DFT results

Calculations on Ga₄Ni₆Mg₉O₂₁ (Cm) with hybrid DFT (HSE06) yield a volume of 9.6 Å³ per atom. Calculations on SiPCl (R3m) with r2SCAN+rVV10 yield a volume of 22.6 Å³ per atom. With hybrid DFT (HSE06), we obtain for GaTaO4 (C2/m) a volume of 12.4 Å³ per atom. Calculations on KSn2Sb2 (C2/m) with r2SCAN+rVV10 yield a volume of 33.3 Å³ per atom. Calculations on C₄H₄I₂ (P1̄) with r2SCAN+rVV10 yield a volume of 16.2 Å³ per atom. In experiments on it, the volume is 16.56 Å³/atom (90 K, diffraction). With r2SCAN+D4, we obtain for Mo₆HfS₁₄I₄Br₂Cl₆ (C2/m) a volume of 26.8 Å³ per atom. With DFT (r2SCAN), we obtain for Mo₃Sr₈BaO₁₈ (P1) a volume of 14.4 Å³ per atom. With DFT (r2SCAN), we obtain for gersdorffite-P213 (NiAsS) a volume of 15.4 Å³ per atom. As measured, it has a volume of 15.34 Å³/atom (diffraction). Calculations on Na3AgO2 (Ibam) with hybrid DFT (HSE06) yield a volume of 14.6 Å³ per atom. When it is measured, the volume is 14.74 Å³/atom (diffraction). Calculations on TaTiN₃ (R3̄) with DFT (r2SCAN) yield a volume of 11.0 Å³ per atom. Calculations on Y3NbO7 (Imma) with DFT (r2SCAN) yield a volume of 13.4 Å³ per atom. With DFT (r2SCAN), we obtain for Ta2NiCuAl2 (C2/m) a volume of 14.1 Å³ per atom.